With r2SCAN, we obtain for cubic strontium titanium trioxide (at 5 GPa) a calculated energy band gap of 2.32 eV. As measured, SrTiO3 (perovskite, Pm-3m) at ambient pressure has a band gap of 3.27 eV. Calculations on Mo3Nb (space group P4/mmm) with PBEsol yield a unit cell dimension a of 4.470 Å, a c-axis lattice parameter of 3.163 Å, a density of 10.00 g/cm3 and a mean distance to the closest neighbouring atom of 2.738 Å. With r2SCAN, we obtain for Mo2Nb3ZrC3 (space group P3m1) a formation energy per atom of -0.48 eV/atom. Calculations on WTeO6 (space group P21) with PET-OMat-S (machine-learned potential) (remark: without LO-TO splitting) yield a maximum zone-center phonon frequency (no LO-TO splitting) of 972 cm⁻¹. With EAM (force field), we obtain for ZrCuPb2 (space group P4/nmm) (+1.2% biaxial strain in the (001) plane) (remark: doubtful: it relaxed to a cell whose proportions differ from the given one's by over 8%) a volume of 24.9 A^3/atom. Calculations on NaInI2O6 (space group Pc) (-0.75% biaxial strain in the (001) plane) with PBEsol yield an E(ε) − E(0) of 0.700 meV/atom and a mean in-plane stress (negative in compression) of -0.529 GPa. With SevenNet-0 (machine-learned potential), we obtain for tetragonal rutile vanadium(IV) oxide (remark: doubtful: it relaxed to a cell whose proportions differ from the given one's by over 8%) a volume of 10.3 A^3/atom. In experiments on it, the volume is 9.77 Å³/atom (diffraction). With PBE, we obtain for Co2Tm3Si3 (space group Cmcm) a unit cell dimension a of 4.065 Å, a b of 10.26 Å and a c-axis lattice parameter of 13.41 Å. Calculations on Al3GaB2As6 (space group Cm) (-0.5% biaxial strain in the (001) plane) with LDA yield a hole effective mass (harmonic mean over directions) of 0.195 m_e. Calculations on AgK5Se3 (space group P-62m) (+1.5% biaxial strain in the (0001) plane) with PET-OMat-S (machine-learned potential) yield an E(ε) − E(0) of 2.381 meV/atom and a mean in-plane stress (negative in compression) of 0.616 GPa. With vdW-DF-cx, we obtain for Zn2Cd3Mg3S8 (space group C2/m) (at 4.5 GPa) a volume of 17.4 A^3/atom. With PBE+D3(BJ), we obtain for GaBNSb (space group P-6m2) (on the lattice of AlBNSb) a Voigt–Reuss–Hill shear modulus of 38.69 GPa, a Young's modulus (Voigt–Reuss–Hill average) of 100.5 GPa, a second-order elastic constant C11 of 333.2 GPa, a second-order elastic constant C12 of 162.0 GPa, a second-order elastic constant C13 of 20.27 GPa and a second-order elastic constant C33 of 45.20 GPa. With PBEsol+D3(BJ), we obtain for ZnHgTe2 (space group C2/m) a formation energy per atom of -0.02 eV/atom. Calculations on CoPt2Ni (space group Cm) with PET-OMat-S (machine-learned potential) yield a formation energy per atom of -0.08 eV/atom. Calculations on a sheet of MoReTe4 (+1.6% uniaxial strain along a shortest lattice vector) with PBEsol yield a WF of 4.41 eV. With HSE06@PBE, we obtain for orthorhombic caustic soda a calculated energy band gap of 4.58 eV.